Computed values

At the r²SCAN level, a neutral Cu interstitial in MoSi2C3 [P63mc] (48-atom cell) shows a largest shift of a host atom of 0.183 Å. According to PBEsol+DMFT, a neutral N interstitial defect in CoAl5 [P3m1] (calculated in a cell of 48 atoms) has a largest lasting moment of a d shell in the paramagnet of 0.371 μB and a largest instantaneous moment of a d shell of 1.382 μB. At the TM level, the (010) CaBiO3 surface [P21/c] (12.0 Å thick film) shows a calculated band gap of 2.04 eV. At the GGA-PBEsol level, the (110) bcc iron surface (11.8 Å thick film) shows a calculated band gap of 0.00 eV. When bulk Fe (Im-3m) is measured, the band gap is 0 eV (a metal, no gap). At the MACE-MPA-0 (machine-learned potential) level, CsKCd2SbAs [P1] shows a volume of 34.3 Å³ per atom. At the BLYP level, Zn replacing Ni (4-fold site) in CuNi5Te8 [I-4m2] (1 out of 10) shows a density of states within about 0.4 eV of the Fermi level of 0.642 states/eV per atom. At the r²SCAN level, a neutral Sc vacancy (15-fold site) in Sc3PtC [Imma] (30-atom cell) shows a density of states within about 0.4 eV of the Fermi level of 0.695 states/eV per atom. According to PBEsol+D3(BJ), the (100) Ca6Mg5Al surface [Immm] (8.2 Å thick film) has a work function of 3.20 eV. According to HSE06+D3(BJ), P replacing S (next to 1 Hf and 2 Sn) in Hf2NbSnS8 [P2/m] (1 out of 16) has a density of states within about 0.4 eV of the Fermi level of 0.134 states/eV per atom. According to MACE-MPA-0 (machine-learned potential), the (110) RuIr2Co surface [P4/mmm] (5.7 Å thick film) has a surface energy of 2.77 J/m². According to r²SCAN, Ru2Ni2Cu3 [R3m] has an energy of formation of 0.17 eV per atom. At the HSE06 level, Se replacing S in PtPS [P213] (1 out of 16) (remark: doubtful: it includes the strain energy of another functional's geometry) shows a substitution energy of 0.20 eV.